First-principles data

Q: What does PET-OMat-S (machine-learned potential) give for rhombohedral SnTe2Zn (space group R-3m)?
A: The lowest optical-branch frequency at the BZ center (negative for an imaginary mode) is -28.24 cm^-1.

Q: What does GGA-PBE give for monoclinic GeN4Si2 (space group Cc) (-1.6% uniaxial strain along [010])?
A: The strain energy is 2.910 meV/atom and the tension-positive uniaxial stress is -5.467 GPa.

Task: estimate the WC result for orthorhombic tungsten tetraboride (space group Immm).
Answer: volume 9 Å^3/atom
Measurements on WB4 (P63/mmc) find a volume of 7.42 Å³/atom (diffraction).

Task: estimate the PET-OMAD-S (machine-learned potential) result for orthorhombic ditungsten carbide.
Answer: volume 12 Å^3/atom

Task: estimate the GGA-PBE result for PdMg4 (space group Ccce).
Answer: DOS within ~0.2 eV of EF 0.415 states/eV per atom

Q: What does GGA-PBE give for B1 silver chloride?
A: The conduction-band effective mass is 0.27 m₀.
As measured, it has an electron mass of 0.43 m_e (polaron mass, cyclotron resonance).

Task: estimate the GGA-PBE result for Ru2Ag2AlAs (space group P4mm) (remark: doubtful: it includes the strain energy of another functional's geometry).
Answer: heat of formation 0.1 eV per atom

Q: What does PET-OMat-S (machine-learned potential) give for an atomically thin sheet of Bi2STe2 (+3.6% uniaxial strain along a shortest lattice vector, other dimensions held)?
A: The strain energy is 7.402 meV/atom and the σ2D (uniaxial, tensile positive) is 1.983 N/m.

Q: What does DFT-LDA give for monoclinic AuCu3Sn4 (space group C2)?
A: The heat of formation is -0.1 eV per atom.

Task: estimate the PBEsol+D3 result for trigonal HgS2Te2Zn3 (space group P3m1) (remark: doubtful: the gap is so narrow that the bands may be inverted).
Answer: conduction-band effective mass 0.07 m₀

Q: What does r²SCAN give for tetragonal Ge2Si (space group I4/mmm)?
A: The volume is 19 Å^3/atom.

Q: What does PET-OMat-S (machine-learned potential) give for cubic CoFeMn2 (space group F-43m)?
A: The bulk modulus B0 is 173 GPa.

Task: estimate the PET-OMat-S+D3(BJ) (machine-learned potential) result for Ga2TeSe (space group R3m).
Answer: heat of formation -0.4 eV per atom

Task: estimate the GGA-PBEsol result for Ag3Cu3Sn2 (space group Pmm2) (-1.5% biaxial strain in the (100) plane).
Answer: cell parameter a 4.569 Å, lattice parameter b 5.714 Å, unit cell dimension c 4.883 Å, mass per unit volume 9.791 g/cm³, average nearest-neighbor distance 2.718 Å and shortest Sn–neighbor distance in the first coordination shell 2.695 Å

Q: What does GGA-PBE give for tetragonal tantalum (space group P4_2/mnm)?
A: The volume is 19 Å^3/atom.
Measurements on Ta (P-421m) find a volume of 18.41 Å³/atom (diffraction).

Q: What does GGA-PBEsol give for Al2AsSb (space group Pmn21) (-1.5% uniaxial strain along [010])?
A: The conduction-band effective mass is 0.33 m₀.

Q: What does EAM (force field) give for orthorhombic Fe2Ni3PdPt2 (space group Pmm2) (-1.5% uniaxial strain along [001])?
A: The strain energy is 0.676 meV/atom and the tension-positive uniaxial stress is -1.167 GPa.

Task: estimate the HSE06@PBE result for tetragonal tin disulfide (space group I-42d) (-4.5% biaxial strain in the (100) plane, other dimensions held).
Answer: theoretical band gap 2.4 eV
As measured, unstrained SnS2 (CdI2 type, P-3m1) has a band gap of 2.21 eV (single crystal, 300 K, indirect, allowed transitions, optical absorption).

Q: What does PET-MAD-S 1.6 (machine-learned potential) give for purple plague (AuAl2)?
A: The Hill-averaged shear modulus GH is 38.60 GPa, the isotropic Young's modulus in the Voigt–Reuss–Hill (VRH) scheme is 102.8 GPa, the C11 is 134.6 GPa, the C12 is 84.98 GPa, the C44 is 51.88 GPa and the Hill-averaged Poisson ratio is 0.331.

Task: estimate the GGA-PBE result for tetragonal C2GeMn6Sn (space group P4/mmm).
Answer: net spin moment 0.6 μ_B/atom
Experimentally, MnSn0.166667Ge0.166667C0.333333 (alloy, Pm-3m) has a saturation moment per atom of 0.144 μB (1.8 K, isothermal magnetization M(H)).

Task: estimate the DFT-LDA result for monoclinic Bi4Se3Te3 (space group Cm).
Answer: heat of formation -0.2 eV per atom

Q: What does r2SCAN+D3(BJ) give for trigonal Bi5SbSe2Te7 (space group P3m1)?
A: The heat of formation is -0.3 eV per atom.

Task: estimate the GFN1-xTB (tight binding) result for trigonal MoReS8W2 (space group P3m1) (+0.8% biaxial strain in the (11-20) plane) (remark: doubtful: it relaxed to a cell whose proportions differ from the given one's by over 8%).
Answer: volume 17 Å^3/atom

Task: estimate the PET-MAD-S 1.6 (machine-learned potential) result for hexagonal zinc telluride (space group P6_3mc).
Answer: C44 20.00 GPa

Task: estimate the DFT-LDA result for orthorhombic CuO6ScSn2 (space group Amm2).
Answer: volume 13 Å^3/atom

Q: What does DFT-LDA give for tetragonal sodium thiophosphate (space group P-42_1c)?
A: The lowest optical-branch frequency at the BZ center (negative for an imaginary mode) is 19.36 cm^-1 and the mean high-frequency relative permittivity is 4.558.

Task: estimate the GGA-PBEsol result for CoAgCu4 (space group R-3m).
Answer: DOS within ~0.2 eV of EF 0.953 states/eV per atom, spin polarisation near the Fermi level -63.98 % and largest atomic spin magnetic moment 1.467 Bohr magnetons

Q: What does HSE give for an atomically thin sheet of LaNdS6?
A: The net spin moment is 0.4 μ_B/atom.

Q: What does HSE06@PBE give for trigonal Al2LaLuO6 (space group P-3m1)?
A: The theoretical direct gap Eg,dir is 5.310 eV.

Q: What does GGA-PBE give for Ba2Ta2O7 (space group Imma) (+1.5% biaxial strain in the (010) plane)?
A: The volume is 15 Å^3/atom.

Q: What does HSE03 give for hexagonal SSeV (space group P-6m2) (on the lattice of WSeS)?
A: The largest atomic spin magnetic moment is 1.109 Bohr magnetons.

Task: estimate the GFN1-xTB (tight binding) result for trigonal titanium disulfide (space group P-3m1) (remark: doubtful: it relaxed to a cell whose proportions differ from the given one's by over 8%).
Answer: volume 17 Å^3/atom
In the lab, it shows a volume of 19.14 Å³/atom (diffraction).